DFT results

| formula | symmetry | case | functional | remark | result | lab value |
|---|---|---|---|---|---|---|
| MoRu₃Co₂ | P6̄m2, hexagonal | - | vdW-DF-C09 | - | electronic density of states near the Fermi level (within about 0.2 eV) 1.131 states/eV per atom; spin polarization around the Fermi energy 1.72 %; largest single-site spin moment (m_max) 0.943 μ_B | - |
| W₃GaC₂ | P6₃/mmc, hexagonal | - | DFT-HSE06 | - | V/N 12.3 Å3/atom | - |
| PdCu₂Sn₄ | C2/m, monoclinic | - | DFT-r2SCAN | - | ρ_calc 8.408 g/cc; average distance from each atom to its closest neighbor 2.679 Å; unit-cell parameter a 12.68 Å; b-axis lattice constant 4.228 Å; c 5.421 Å; conventional unit cell angle β 105.7 degrees | - |
| C10H16N2O3S4 | C2/c | - | r²SCAN+rVV10 | - | V/N 10.1 Å3/atom | volume 11.05 Å³/atom (300 K, diffraction) |
| B3Al5As3P5 | R3m | - | DFT-HSE06 | doubtful: it includes the strain energy of another functional's geometry | formation energy -0.30 eV per atom | - |
| V3Se4Te2 | P-6m2 | - | r²SCAN+D3(BJ) | - | net spin moment 0.35 μB/atom | - |
| PbSnTeSe | Pmm2, orthorhombic | under uniaxial strain of -1.5% in the [100] direction, other dimensions fixed | DFT-r2SCAN | - | E(ε) − E(0) 1.704 meV per atom; tension-positive uniaxial stress -1.143 GPa | - |
| NbMnPtAl | F4̄3m, cubic | - | RPA@PBEsol | doubtful: it includes the strain energy of another functional's geometry | formation energy -0.40 eV per atom | - |
| Fe₄Co₂SiGe | P4̄m2, tetragonal | shear strain of +6.75% between the [001] and [100] directions | optPBE-vdW | - | net spin moment 1.24 μB/atom | - |
| RbK4AuAs2 | R-3m | - | MACE-MPA-0 (machine-learned potential) | without LO-TO splitting | highest-frequency Γ mode without LO–TO splitting 185 1/cm | - |
| CO2 | P42/mnm | at 2 GPa | DFT (LDA) | - | V/N 11.2 Å3/atom | CO2 (Pa-3) at ambient pressure: volume 14.82 Å³/atom (150 K, diffraction) |
| In₅Ga₃As₈ | C2/m, monoclinic | - | DFT-r2SCAN | - | ρ_calc 6.699 g/cc; average distance from each atom to its closest neighbor 2.718 Å; unit-cell parameter a 13.59 Å; b-axis lattice constant 7.868 Å; c 6.795 Å; conventional unit cell angle β 109.3 degrees | - |
| Rh5TlAl4 | P4/mmm | +3.6% shear strain between [100] and [001] | PET-OMAD-S (machine-learned potential) | - | E(ε) − E(0) 3.523 meV per atom; τ_shear 2.212 GPa | - |
| Fe4PtPdNi2 | Cmmm | - | r²SCAN+rVV10 | - | formation energy -0.15 eV per atom | - |
| C₄H₁₀Se | P2₁, monoclinic | P = 1 GPa | r²SCAN+D3(BJ) | - | harmonic average of the effective mass of holes over crystal directions 3.385 mₑ | - |
| Al5N3PAs | Imm2 | -1% biaxial strain in the (010) plane | DFT-r2SCAN | - | V/N 13.9 Å3/atom | - |
| potassium uranate | Cmmm, orthorhombic | - | DFT-r2SCAN | - | unit-cell parameter a 7.934 Å; b-axis lattice constant 10.66 Å; c 3.532 Å; ρ_calc 4.226 g/cc; average distance from each atom to its closest neighbor 2.239 Å | - |
| PuGe | Pnma, orthorhombic | (100) biaxial strain, ε = +1.5% | PET-OMat-S (machine-learned potential) | doubtful: it relaxed to a cell whose proportions differ from the given one's by over 8% | V/N 23.5 Å3/atom | - |
| U₂Cu₄As₅ | I4/mmm, tetragonal | - | DFT-PBEsol | - | unit-cell parameter a 3.938 Å; c 23.82 Å; ρ_calc 9.933 g/cc; average distance from each atom to its closest neighbor 2.584 Å | - |
| Hf₅TaAg₂ | P4̄m2, tetragonal | under uniaxial strain of -1.2% in the [001] direction | DFT-r2SCAN | - | unit-cell parameter a 5.448 Å; c 5.337 Å; ρ_calc 13.51 g/cc; average distance from each atom to its closest neighbor 2.763 Å; minimum distance from Ta to its nearest neighbors 2.668 Å; distance from Ta to its farthest first-shell neighbor 3.308 Å | - |
| BeO | P42/mnm | +1% biaxial strain in the (001) plane, other dimensions held | DFT (LDA) | - | theoretical E_g 7.03 eV | unstrained BeO (P63mc): band gap 10.59 eV (ground-state structure, not zinc-blende; at Γ) |
| Y3Rh2ZnAu2 | Ama2 | - | PET-MAD-S 1.6 (machine-learned potential) | - | V/N 20.6 Å3/atom | - |
| La2RhPt3Sn4 | P-4m2 | at 6 GPa | DFT-PBEsol | - | V/N 21.0 Å3/atom | - |
| TiZnCd₂ | P4/mmm, tetragonal | lattice fixed to that of TiZnIn₂ | DFT-r2SCAN | - | net spin moment 0.35 μB/atom | - |